Simulation summary

cubic ZrO2 [No. 225] by PBE (remark: without LO-TO splitting) → top optical phonon 551 cm⁻¹ [measured: ZrO2 (monoclinic, P21/c): highest zone-centre phonon = 757 cm⁻¹ (highest Raman-active mode, Raman spectroscopy)]
orthorhombic TiSi [No. 65], -2% strain applied along the [001] axis by PET-OMAD-S (machine-learned potential) (remark: without LO-TO splitting) → top optical phonon 383 cm⁻¹
rhombohedral ordered ZnS0.8Se0.2 [No. 160] by MACE-MPA-0 (machine-learned potential) (remark: without LO-TO splitting) → top optical phonon 312 cm⁻¹
α-NiS [No. 194], -1% strain applied along the [1-100] axis by PBEsol (remark: without LO-TO splitting) → top optical phonon 291 cm⁻¹ [measured: unstrained NiS (R3m): highest zone-centre phonon = 370 cm⁻¹ (Raman)]
rhombohedral CdSiSeTe2 [No. 160] by LDA (remark: without LO-TO splitting) → top optical phonon 358 cm⁻¹
orthorhombic ordered Hf0.25Zr0.5Ti0.25O2 [No. 21], +1.5% shear deformation between [010] and [100] by PBEsol (remark: without LO-TO splitting) → top optical phonon 812 cm⁻¹
hexagonal AuC6 [No. 191] by PET-OMAD-S (machine-learned potential) (remark: without LO-TO splitting) → top optical phonon 1571 cm⁻¹
rock-salt ZrN by r²SCAN (remark: without LO-TO splitting) → top optical phonon 488 cm⁻¹
TaNbN2 [Pmm2] by LDA (remark: without LO-TO splitting) → top optical phonon 605 cm⁻¹
TiS2, 2D sheet by PET-MAD-S 1.6 (machine-learned potential) (remark: without LO-TO splitting) → top optical phonon 402 cm⁻¹
orthorhombic NbBiNaKO6 [No. 47] by PBE (remark: without LO-TO splitting) → top optical phonon 746 cm⁻¹
CdZnGa4O8 [F-43m] by GFN1-xTB (tight binding) (remark: without LO-TO splitting) → top optical phonon 531 cm⁻¹
TiHfO4 [F-43m], on the lattice of GeHfO4 by PBEsol (remark: without LO-TO splitting) → top optical phonon 1090 cm⁻¹
rhombohedral ZrSc2PbO6 [No. 155] by SevenNet-l3i5+D3(BJ) (machine-learned potential) (remark: without LO-TO splitting) → top optical phonon 693 cm⁻¹
rock-salt ScSb, in the unit cell of ScBi by PBEsol (remark: without LO-TO splitting) → top optical phonon 191 cm⁻¹
trigonal ordered Ga0.5Al0.5Sb [No. 156] by PET-OMat-S (machine-learned potential) (remark: without LO-TO splitting) → top optical phonon 303 cm⁻¹
SiGe [R-3m] by GFN1-xTB (tight binding) (remark: without LO-TO splitting) → top optical phonon 390 cm⁻¹ [measured: Si0.5Ge0.5 (diamond-type random alloy, Fd-3m): highest zone-centre phonon = 490 cm⁻¹ (film, 300 K, Raman scattering)]
Heusler InAg2Li by CHGNet 0.3.0 (machine-learned potential) (remark: without LO-TO splitting) → top optical phonon 192 cm⁻¹
GeSb2Se2Te2, 2D sheet, uniaxial ε = +1.5% along the shortest lattice translation by LDA (remark: without LO-TO splitting) → top optical phonon 196 cm⁻¹
rhombohedral ordered Sn0.25Si0.75 [No. 160] by GFN1-xTB (tight binding) (remark: without LO-TO splitting) → top optical phonon 458 cm⁻¹
rhombohedral BiPSeTe2 [No. 160] by optB88-vdW (remark: without LO-TO splitting) → top optical phonon 252 cm⁻¹
trigonal Se by PET-MAD-S 1.6+D3(BJ) (machine-learned potential) (remark: doubtful: it relaxed to a cell whose proportions differ from the given one's by over 8%; without LO-TO splitting) → top optical phonon 220 cm⁻¹ [measured: highest zone-centre phonon = 236 cm⁻¹ (chain-structured selenium, powder, Raman spectroscopy)]
YAu2Tl [Fm-3m], at 0.5 GPa by r²SCAN (remark: without LO-TO splitting) → top optical phonon 125 cm⁻¹
hexagonal Ga2CuInO4 [No. 187] by SevenNet-l3i5+D3(BJ) (machine-learned potential) (remark: without LO-TO splitting) → top optical phonon 705 cm⁻¹